First-principles data

MgRh6P4 (P-6m2) / r2SCAN / lattice constant a: 7.027 Å / lattice constant c: 3.533 Å / density: 8.416 g/cm³ / mean distance to the nearest neighbour: 2.406 Å / shortest distance from Mg to its first shell of neighbours: 2.874 Å / longest distance from Mg to its first shell of neighbours: 2.931 Å; vs experiment: a = 7.029, c = 3.519 Å (diffraction)
trigonal Co$_3$Cu$_4$Pt (#156) / PBEsol / lattice constant a: 2.554 Å / lattice constant c: 16.55 Å / density: 11.12 g/cm³ / mean distance to the nearest neighbour: 2.482 Å / shortest distance from Co to its first shell of neighbours: 2.378 Å / longest distance from Co to its first shell of neighbours: 2.554 Å